2H-MoS2 (P63/mmc): theory against experiment

Young's modulus
- calculated, r²SCAN+rVV10: 96.5 GPa
- calculated, HSE06+D3: 135 GPa
- calculated, r²SCAN+D4: 92 GPa
- measured: 200 GPa (bulk, approximate)
- measured: 330 GPa (suspended thin sheets, average)

Density
- calculated, r²SCAN+rVV10: 4.9 g/cm³
- calculated, vdW-DF-cx: 5.04 g/cm³
- calculated, r²SCAN+D4: 4.88 g/cm³
- calculated, rev-vdW-DF2: 4.95 g/cm³
- measured: 4.998 g/cm³ (2H1, calculated from cell data, X-ray)
- measured: 4.9 g/cm³ (given as specific gravity)
- measured: 4.92 g/cm³ (molybdenite)
- measured: 4.9982 g/cm³ (molybdenite, 299 K, X-ray diffraction)

C44
- calculated, r²SCAN+rVV10: 9.7 GPa
- measured: 18.9 GPa
- measured: 15 GPa (2H, neutron and x-ray scattering)

Volume
- calculated, r²SCAN+D4: 18.16 Å³/atom
- calculated, rev-vdW-DF2: 17.92 Å³/atom
- calculated, r²SCAN+rVV10: 18.07 Å³/atom
- calculated, vdW-DF-cx: 17.59 Å³/atom
- measured: 17.73 Å³/atom (diffraction)
- measured: 17.86 Å³/atom (diffraction)

Electronic dielectric constant
- calculated, r²SCAN and r²SCAN+rVV10: 11.7
- calculated, r²SCAN+rVV10 and r²SCAN: 11.7
- calculated, HSE06: 11.3
- calculated, HSE06, on the structure from r²SCAN+rVV10: 11.32
- calculated, r²SCAN+rVV10 shifted to the HSE06 gap: 11.9
- calculated, r2SCAN: 11.7
- calculated, r²SCAN+D4 with independent particles and r²SCAN+D4's gap: 12.76
- calculated, an independent-particle absorption spectrum (r²SCAN, shifted to HSE06's gap), by independent particles: 12.11
- measured: 6.25 (2H, single crystal, along c, 298 K, infrared reflectance)
- measured: 6.2 (single crystal, along c, oscillator fit to polarized infrared reflectance)